Calculated properties

| formula | symmetry | system | theory | remark | volume [Å³ per atom] | experiment |
|---|---|---|---|---|---|---|
| Zr-Ta-Cu compound Zr2TaCu3 | P4/mmm | - | HSEsol | - | 16.1 | - |
| Ga2TeSe2 | P1 | +2.4% (001) biaxial strain | DFT-r2SCAN | - | 28.8 | unstrained Ga2TeSe2 (I41md): volume 28.26 Å³/atom (diffraction) |
| rhodium zinc arsenide Rh3Zn2As | P-3m1 | - | DFT-PBEsol | - | 13.5 | - |
| B4NP2As | Pmm2 | - | vdW-DF3-opt2 | - | 14.6 | - |
| Fe-Co-Cu-Au compound Fe2Co2Cu5Au3 | Cm | - | EAM (force field) | - | 13.0 | - |
| UGa | P-6m2 | - | DFT-HSE06 | doubtful | 19.3 | UGa (Cmcm): volume 21.03 Å³/atom (diffraction) |
| W7Ni | Im-3m | - | EAM (force field) | - | 15.5 | - |
| nickel platinum oxide NiPt3O8 | P-3m1 | +1.5% (0001) biaxial strain | r2SCAN+rVV10 | - | 11.1 | - |
| h-BN | - | ε_[1-100] = -1.2%, uniaxial | GFN1-xTB (tight binding) | - | 9.1 | unstrained BN (P63/mmc): volume 9.04 Å³/atom (diffraction) |
| KTlAu2I4 | I222 | - | DFT-PBEsol | - | 36.3 | - |
| Nb2TiSiC4 | P3m1 | - | DFT-r2SCAN | - | 12.9 | - |
| Au-Cu-Sn compound Au2CuSn4 | C2/m | at a pressure of 1.5 GPa | DFT-r2SCAN | - | 22.1 | - |
| Ag-Al compound Ag2Al | Cmcm | - | DFT-HSE06 | - | 16.7 | - |
| C6H18BGaO | P21/c | at a pressure of 0.5 GPa | r2SCAN+D3(BJ)-ATM | - | 8.1 | C6H18BGaO (P21/c) at ambient pressure: volume 9.26 Å³/atom (190 K, diffraction) |
| MgIrRhAl | F-43m | +3% biaxial strain in the (001) plane | optB88-vdW | - | 14.9 | - |
| yttrium zirconium arsenide Y3ZrAs4 | Cmmm | - | DFT-PBEsol | - | 22.5 | - |
| As10Te3 | R-3m | at 3 GPa | r2SCAN+D3(BJ) | - | 22.3 | - |
| AlSc2B2N5 | R3m | at a pressure of 1.5 GPa | DFT-PBEsol | - | 10.8 | - |
| C6H5ClN2 | P-1 | - | r2SCAN+D3(BJ) | - | 11.3 | volume 12.61 Å³/atom (123 K, diffraction) |
| sodium indium iodide NaIn2I3 | Immm | - | LAK | - | 42.4 | - |
| cesium cadmium cobalt hydride CsCdCoH6 | P312 | at a pressure of 3 GPa | DFT-HSE06 | - | 12.8 | - |
| ordered In0.25Ga0.75P0.5Sb0.5 | Cmm2 | ε_[100] = -3%, uniaxial | DFT-r2SCAN | - | 25.3 | - |
| barium scandium oxide Ba2Sc2O5 | Pbam | at a pressure of 8 GPa | PET-OMat-S (machine-learned potential) | - | 15.0 | - |
| KC2N2I | C2/m | ε_[010] = +1%, uniaxial | DFT-r2SCAN | - | 25.1 | - |
| sodium vanadium telluride Na3VTe4 | P-43m | - | r2SCAN+SOC | - | 53.5 | - |
| Ta-W compound Ta2W3 | R-3m | ε_[0001] = -4.5%, uniaxial | DFT-PBEsol | - | 16.0 | - |
| Cu-Ag compound Cu5Ag4 | I4/m | - | DFT-PBEsol | - | 13.9 | - |
| Al5RhNiCo2Ru | Amm2 | - | MACE-MPA-0 (machine-learned potential) | - | 12.5 | - |
| AlBaBO3F2 | P63/m | at a pressure of 4 GPa | DFT-PBEsol | - | 11.5 | AlBaBO3F2 (P63/m) at ambient pressure: volume 12.12 Å³/atom (diffraction) |
| ordered HfS0.4Se1.6 | C2/m | - | r2SCAN+rVV10 | - | 24.7 | - |
| SrCaCu4O6 | P21/m | - | SevenNet-l3i5 (machine-learned potential) | - | 13.9 | - |
| cesium beryllium arsenide CsBe4As3 | P4/mmm | ε_[001] = +1.5%, uniaxial | DFT-HSE06 | - | 18.9 | - |